First-principles data

Formula, Space group, System, Method, Volume per atom [Å³ per atom], experimental value
In8Mo(PF6)7F6, P-1, -, r2SCAN, 15.2, -
Ni3Bi2S2, C2/m, -, r2SCAN+rVV10, 18.0, volume = 18.28 Å³/atom (diffraction)
F₈LiO₄₀Ti₈Tl₇W₈, Cm, -, r2SCANh, 15.0, -
AgAu₅, Cm, -, r2SCAN, 17.5, -
Al₂MnSi, P2₁/c, -, r2SCAN+rVV10, 14.8, -
Pd13Sn2, P-1, -, r2SCAN+rVV10, 15.2, -
BaBi₂Li₂, I4/mmm, -, r2SCAN+rVV10, 28.6, -
Y2CoMnO6, P21/c, -, r2SCAN, 10.9, -
MnNi₄Zn₃, P4/mmm, -, r2SCAN, 11.7, -
NiSn₃Sr, I4mm, -, r2SCAN, 24.5, volume = 24.44 Å³/atom (diffraction)
Cr₈HMo₈Nb₁₆, Amm2, no spin, r2SCAN, 15.3, -
rock-salt neodymium antimonide, -, -, r2SCAN+rVV10, 32.3, volume = 31.70 Å³/atom (diffraction)